First-principles data

monoclinic TiPt2PdSi4 in #6 by PET-OMat-S (machine-learned potential) -> K0 147 GPa
trigonal CoNiAs2 in #164 by PBE (remark: without LO-TO splitting) -> highest Γ-point phonon frequency 286 cm-1
trigonal Al6As5Sb in #156, +1% (0001) biaxial strain by GFN1-xTB (tight binding) -> mean atomic volume 22.6 Å³/atom
FePtPdNi in Pmmm, +2% uniaxial strain along [010] by r2SCAN -> electronic density of states near the Fermi level (within about 0.2 eV) 0.548 states/eV per atom, Fermi velocity averaged over the Fermi surface 4.058 10⁵ m/s, spin polarization P close to the Fermi level -58.43 %, largest atomic spin magnetic moment 3.573 μB
tetragonal ordered Mg0.2Cd0.8Ag in #123, -3% (110) biaxial strain by PBEsol -> electronic density of states near the Fermi level (within about 0.2 eV) 0.240 states/eV per atom, energy relative to the unstrained structure 20.99 meV/atom, ⟨σ∥⟩ (tension positive) -6.663 GPa
tetragonal Na2Y2V3O10 in #139 by PBE+U -> magnetization M 0.18 μB per atom
monoclinic Sn2Si4C5Ge in #6, uniaxial strain ε = -1.2% along [100] by vdW-DF-cx -> electronic density of states near the Fermi level (within about 0.4 eV) 0.095 states/eV per atom
alpha-Ti in P63/mmc, at 4 GPa by PBEsol -> electronic density of states near the Fermi level (within about 0.2 eV) 1.035 states/eV per atom, Fermi velocity averaged over the Fermi surface 2.809 10⁵ m/s, Drude plasma energy ħω_p averaged over directions 4.072 eV, intraband plasma energy for polarisation parallel to the basal plane 4.026 eV, free-carrier plasma energy in the c direction 4.163 eV, product of resistivity and electron mean free path, averaged over directions 11.03 10⁻¹⁶ Ω m² [observed: Ti (P63/mmc) at ambient pressure: plasma energy = 2.52 eV (Drude fit by eye to infrared optical constants)]
rhombohedral BaSb2Cr2O8 in #148 by PBE+U -> largest atomic spin magnetic moment 2.940 μB
AuCu3-type ScIn3 in #221 by r2SCAN -> C44 22.83 GPa, ν_VRH 0.330, polycrystalline P-wave velocity 3.700 km/s, aggregate shear-wave velocity VS 1.864 km/s, Debye temperature from elastic constants 219.8 K
FePt2Ni9 in P4/mmm, +3% biaxial strain in the (110) plane by LDA (VWN) -> magnetization M 0.75 μB per atom
CoPtCu6 in P-6m2, +1.5% biaxial strain in the (0001) plane, other dimensions held by EAM (force field) -> energy relative to the unstrained structure 5.360 meV/atom, ⟨σ∥⟩ (tension positive) 4.603 GPa